Calculations on hexagonal PTaC₂ (space group P6₃mc) with LDA yield an average volume per atom of 11.3 Å3/atom.
Measurements on Ag2O (Pn-3m) find a band gap of 1.2 eV (300 K). Calculations on cuprite-type Ag₂O with PBEsol0 yield a theoretical band gap of 1.93 eV.
With r2SCAN, we obtain for Te2Nb2O9 (space group Fdd2) a hole effective mass (harmonic mean over directions) of 1.382 mₑ.
Measurements on unstrained PbO (phase not stated) find a band gap of 2.8 eV. With HSE06@PBE, we obtain for orthorhombic PbO (lead oxide) (space group Cmc2₁) (in the unit cell of SnO) a theoretical band gap of 2.41 eV.
With PBEsol, we obtain for CrGe2S3 (space group Immm) (+2.4% uniaxial strain along [001], other dimensions held) a magnetic moment of 0.67 Bohr magnetons per atom.
Calculations on hexagonal ScAgO₂ (scandium silver oxide) (space group P6₃/mmc) with r2SCAN yield a theoretical direct gap E_g,dir of 3.100 eV.
With PBE, we obtain for orthorhombic Li₂ScTa intermetallic (space group Pmm2) (ε_[100] = +1.5%, uniaxial) an average v_F of 3.386 10⁵ m/s.
With PET-OMat-S+D3(BJ) (machine-learned potential), we obtain for Na2LiS3 (space group Amm2) (at 3 GPa) an average volume per atom of 18.2 Å3/atom.
With CHGNet 0.3.0 (machine-learned potential), we obtain for orthorhombic MgCdSSe (space group Pmm2) an average volume per atom of 26.6 Å3/atom.
In experiments on Fe3C (Pnma), a = 5.085, b = 6.737, c = 4.514 Å (40 K, diffraction, on the paper's own axes). In experiments on unstrained Fe3C (cementite, Pnma), the density is 7.66 g/cm³ (specific gravity, phase in cast iron). Calculations on Fe3C (space group Pnma) (-1.5% biaxial strain in the (100) plane) with PBEsol yield a unit-cell parameter a of 5.013 angstrom, a b of 6.561 angstrom, a unit cell dimension c of 4.326 angstrom, a density ρ of 8.382 g/cm³, an average nearest-neighbor distance ⟨d_NN⟩ of 1.944 angstrom and a shortest center-to-vertex distance in the Fe coordination polyhedron of 1.933 angstrom.
Calculations on Hf2ZrTiO8 (space group Pmm2) with HSE06 yield a theoretical direct gap E_g,dir of 3.796 eV.
With PET-MAD-S 1.6 (machine-learned potential), we obtain for In3Ga3P5As (space group P3m1) a lowest optical phonon frequency at Γ (imaginary shown as negative) of 34.39 cm-1.
Calculations on trigonal InGaAs₂ (indium gallium arsenide) (space group P3m1) (-0.8% (0001) biaxial strain) with r2SCAN (remark: without LO-TO splitting) yield a maximum zone-center phonon frequency (no LO-TO splitting) of 262 cm-1.
With TPSS, we obtain for an atomically thin sheet of CdBr₂ (cadmium bromide) an electron effective mass of 0.50 mₑ.
Calculations on tetragonal Fe₂Si₃ (iron silicide) (space group P4̄c2) (ε_[100] = +0.75%, uniaxial) with PET-OMAD-S (machine-learned potential) (remark: doubtful) yield a strain energy of -0.604 meV/atom and a uniaxial tensile stress (negative in compression) of 1.313 GPa.
With SevenNet-l3i5 (machine-learned potential), we obtain for rhombohedral CaLa₂TiO₆ (calcium lanthanum titanium oxide) (space group R3̄) an average volume per atom of 13.9 Å3/atom.
Calculations on trigonal Sn₄Ge₇Si (space group P3m1) (+1.6% (0001) biaxial strain) with PET-OMAD-S (machine-learned potential) yield an average volume per atom of 26.9 Å3/atom.
Calculations on monoclinic WMo₃ intermetallic (space group C2/m) (-1% (010) biaxial strain) with PET-OMat-S (machine-learned potential) yield a strain energy of 4.447 meV/atom and an average of the two in-plane principal stresses (tension taken as positive) of -4.569 GPa.
Calculations on monoclinic K₂WO₄ (potassium tungsten oxide) (space group C2/m) (-0.8% (001) biaxial strain) with PBEsol yield an electron effective mass of 0.57 mₑ.
With PBE, we obtain for hexagonal TaCr₅N₆ (tantalum chromium nitride) (space group P6̄m2) (+1.5% (0001) biaxial strain) a strain perpendicular to the (0001) plane of -0.582 %.
When Ca2SiO4 (P21/c) is measured, the volume is 12.38 Å³/atom (diffraction). Calculations on α-Ca₂SiO₄ (space group P3̄m1) with PBEsol yield an average volume per atom of 12.9 Å3/atom.
Calculations on monoclinic ScInAlN₃ (scandium indium aluminum nitride) (space group C2/c) with PBE yield a theoretical band gap of 2.00 eV.
When Ag (Fm-3m) is measured, the volume is 17.06 Å³/atom (diffraction). With PBE, we obtain for Ag (space group Fm-3m) an average volume per atom of 17.9 Å3/atom.
Calculations on trigonal Mg₂Cu₂S₃Se (space group P3m1) with SevenNet-l3i5 (machine-learned potential) yield a single-crystal elastic constant C44 of 11.77 GPa.
Calculations on cubic Cs₂InAlH₆ (cesium indium aluminum hydride) (space group Fm3̄m) with revTPSS yield a ΔH_f of -0.15 eV per atom.
With LDA, we obtain for tetragonal BaSrZr₂O₆ (barium strontium zirconium oxide) (space group P4/mmm) (remark: doubtful: it includes the strain energy of another functional's geometry) a ΔH_f of -3.66 eV per atom.
With GFN1-xTB (tight binding), we obtain for fluorite-type RuO₂ an energy relative to the rutile phase of 352.8 meV/atom.
Calculations on cubic Nb (space group Fm3̄m) with TPSS (remark: doubtful: the cell is unstable against strain in DFT) yield a single-crystal elastic constant C11 of -20.72 GPa, a single-crystal elastic constant C12 of 268.4 GPa and a single-crystal elastic constant C44 of -49.46 GPa.
With MACE-MPA-0+D3(BJ) (machine-learned potential), we obtain for rhombohedral Cd₂Zn₃S₃Se₂ (space group R3m) a lowest optical phonon frequency at Γ (imaginary shown as negative) of 18.27 cm-1.
Calculations on rhombohedral SnSi₄CGe₄ (space group R3m) (at 3 GPa) with LAK yield an average volume per atom of 20.5 Å3/atom.
With HSE06@PBE, we obtain for monoclinic CdAl₂Se₂Te₂ (space group C2) (+3% (001) biaxial strain, out-of-plane dimension fixed) a theoretical direct gap E_g,dir of 2.231 eV.
With PBE+D3(BJ), we obtain for trigonal Mo₃ReS₄Se₄ (space group P3m1) (-0.75% (0001) biaxial strain) a magnetic moment of 0.04 Bohr magnetons per atom.